DFT results

We ran PBEsol on ordered Ga0.25Al0.75As [Cm] (Cm ordering, 46% unlike pairs) and found that its relative energy vs. the Cm ordering with 42% heteroatomic pairs is 0.235 meV atom⁻¹.
When HfSiC2 [P6_3mc] (at a pressure of 2.5 GPa) is calculated with PBEsol (remark: doubtful), the direction-averaged optical dielectric constant is 12.91 and the long-wavelength refractive index n_∞ averaged over polarisation directions is 3.593.
When SbTaP2I2 [P-6m2] (at a pressure of 2 GPa) is calculated with PBEsol, the electronic density of states near the Fermi level (within about 0.2 eV) is 0.406 states/eV per atom.
We ran HSE06 on ordered GeSe0.5Te0.5 [P3m1] and found that its computed lowest direct band-gap energy E_dir is 0.664 eV.
When PtGa2 [Fm-3m] (in the PtSn2 lattice) is calculated with PBEsol, the electronic density of states near the Fermi level (within about 0.2 eV) is 0.450 states/eV per atom, the average Fermi velocity is 8.041 10⁵ m/s, the isotropic shear modulus μ (Hill approximation) is 16.05 GPa, the Young's modulus E in the Hill approximation is 37.27 GPa, the c11 is 42.57 GPa and the c12 is 6.19 GPa.
We ran PBE+SOC on HgBi2 [P6/mmm] and found that its electronic density of states near the Fermi level (within about 0.2 eV) is 0.520 states/eV per atom and its average Fermi velocity is 7.757 10⁵ m/s.
When ZrMoCN [P-3m1] (+1.5% biaxial strain in the (0001) plane) is calculated with PBEsol, the electronic density of states near the Fermi level (within about 0.2 eV) is 0.601 states/eV per atom, the strain energy is 5.728 meV atom⁻¹ and the avg. in-plane stress (+ = tension) is 5.339 GPa.
We ran r2SCAN on cubic Y2O3 ((001) biaxial strain, ε = +2.4%) (remark: doubtful) and found that its harmonic mean of the directional hole effective masses is 1.883 m_0 and its strain energy is 10.98 meV atom⁻¹.
When PtIn2 [Fm-3m] is calculated with r2SCAN, the volume per atom is 21.9 Å³ per atom. Measurements on PtIn2 (Fm-3m) find a volume of 21.48 Å³/atom (diffraction).
We ran PBEsol on Na2TeCl3Br3 [R3m] and found that its formation enthalpy is -1.06 eV/atom.
We ran PBEsol on ScRh6C2Se2 [Pm] ((010) biaxial strain, ε = +2%) and found that its computed E_gap is 0.00 eV.
We ran PBE+D3 on α-NaAlO2 [R-3m] ((0001) biaxial strain, ε = +1.2%) and found that its harmonic mean of the directional hole effective masses is 2.124 m_0, its strain energy is 3.335 meV atom⁻¹ and its avg. in-plane stress (+ = tension) is 4.570 GPa.